Computed values

HfTiSi [P6_3/mmc], +1.2% biaxial strain parallel to (0001) by DFT-PBE (remark: doubtful) -> near-Fermi-level density of states (DOS, window half-width ≈ 0.2 eV) 0.365 states/eV per atom
LaScY2O6 [R3], on the lattice of LaScBi2O6 by DFT-HSE06 -> theoretical minimum direct band gap 5.417 eV
PtNi3 [Pm-3m], in the unit cell of Ni3Fe by DFT-PBEsol (remark: without LO-TO splitting) -> maximum zone-center phonon frequency (no LO-TO splitting) 328 1/cm
AlGaTe2, sheet by PBE0@PBE -> theoretical minimum direct band gap 3.693 eV
Sn2PbSrO6 [P4/mmm] by DFT-PBEsol -> conduction-band effective mass 0.23 mₑ
Al2YTiO6 [P-3m1] by DFT (LDA) -> magnetization M 0.10 μB/atom
TlLaSSe [R3m] by MACE-MPA-0 (machine-learned potential) -> ΔHf -1.50 eV/atom
AlIn2As3 [P3m1] by DFT-r2SCAN (remark: without LO-TO splitting) -> maximum zone-center phonon frequency (no LO-TO splitting) 358 1/cm
PbCdS2 [Pmmn] by AM05 -> theoretical minimum direct band gap 1.458 eV
TaPb2ScO6 [Pmm2], uniaxial [001] strain of +1% by DFT-r2SCAN (remark: doubtful) -> direction-averaged hole mass mh (harmonic mean) 0.638 mₑ
MoWTe4 [Cm] by rev-vdW-DF2 -> ΔHf -0.15 eV/atom
Cd7HgSe6Te2 [Amm2] by PBE+D3 -> ΔHf -0.50 eV/atom
VN [P63mc] by DFT-PBE -> V/N 10.7 A^3/atom; vs experiment: VN (Fm-3m): volume = 8.82 Å³/atom (293 K, diffraction)
AlP [R-3m], on the lattice of GaP by GFN1-xTB (tight binding) -> Hill-averaged shear modulus GH 24.09 GPa, E_Hill 61.47 GPa, single-crystal elastic constant C11 69.46 GPa, single-crystal elastic constant C12 25.43 GPa, single-crystal elastic constant C13 28.94 GPa, single-crystal elastic constant C33 119.2 GPa
CuCs3F5 [P4/mbm], uniaxial [110] strain of +1.5% by DFT-r2SCAN -> V/N 22.6 A^3/atom
WSi2 [P6422], on the lattice of CrSi2 by DFT-HSE06 -> theoretical minimum direct band gap 1.309 eV
Sr2NaSiCl [P4mm] by WC -> near-Fermi-level density of states (DOS, window half-width ≈ 0.2 eV) 0.282 states/eV per atom
Cd3ZnSe4 [Pm], +1.6% uniaxial strain along [100] by DFT-PBEsol -> direction-averaged hole mass mh (harmonic mean) 0.179 mₑ, energy relative to the unstrained structure 1.314 meV/atom, σ (uniaxial, tension positive) 1.094 GPa
Ti2AlN [P63/mmc] by DFT-PBEsol -> ΔHf -1.29 eV/atom
Ti3C2 [R3m] by PET-OMat-S (machine-learned potential) -> V/N 12.2 A^3/atom
ZnMg5O6 [Cmmm] by PBE+D4 -> conduction-band effective mass 0.30 mₑ
Ti2Nb3Si3 [P6_3/mcm] by DFT-PBEsol -> near-Fermi-level density of states (DOS, window half-width ≈ 0.4 eV) 0.880 states/eV per atom
CuP2 [P21/c], +2.4% uniaxial strain along [010] by DFT-r2SCAN -> direction-averaged hole mass mh (harmonic mean) 0.412 mₑ, energy relative to the unstrained structure 3.692 meV/atom, σ (uniaxial, tension positive) 3.096 GPa
Ti3ZrSi4 [Pmmm] by DFT-r2SCAN -> near-Fermi-level density of states (DOS, window half-width ≈ 0.2 eV) 0.496 states/eV per atom
TiMnPSb [P3m1], P = 2 GPa by DFT-PBEsol -> unit-cell parameter a 3.446 Å, cell parameter along the c axis 6.345 Å, mass density 6.503 g/cm3, mean nearest-neighbor separation 2.438 Å
CoRh [Pm-3m] by DFT-PBE -> magnetization M 1.57 μB/atom
Ti3TaSi2Ge2 [Pmmm], -4.5% biaxial strain parallel to (100) by DFT-PBE -> first-shell Ta bond distance (max.) 2.906 Å, strain perpendicular to the (100) plane 4.819 %
CuBa2O2Te [P4/mmm] by rev-vdW-DF2 -> near-Fermi-level density of states (DOS, window half-width ≈ 0.2 eV) 0.380 states/eV per atom
Ge3Sn [P-4m2], +1.2% uniaxial strain along [110] by PET-OMAD-S (machine-learned potential) -> V/N 25.7 A^3/atom
rhombohedral Sb [R-3m], (11-20) biaxial strain, ε∥ = +2.25%, ε⊥ = 0 by DFT-PBE -> mean biaxial stress (tension positive) 1.578 GPa
Li4Cl3Br [P4/mmm] by SevenNet-0 (machine-learned potential) (remark: without LO-TO splitting) -> maximum zone-center phonon frequency (no LO-TO splitting) 333 1/cm
Zr2LaNaO6 [Amm2] by DFT-r2SCAN -> theoretical VBM–CBM gap 3.97 eV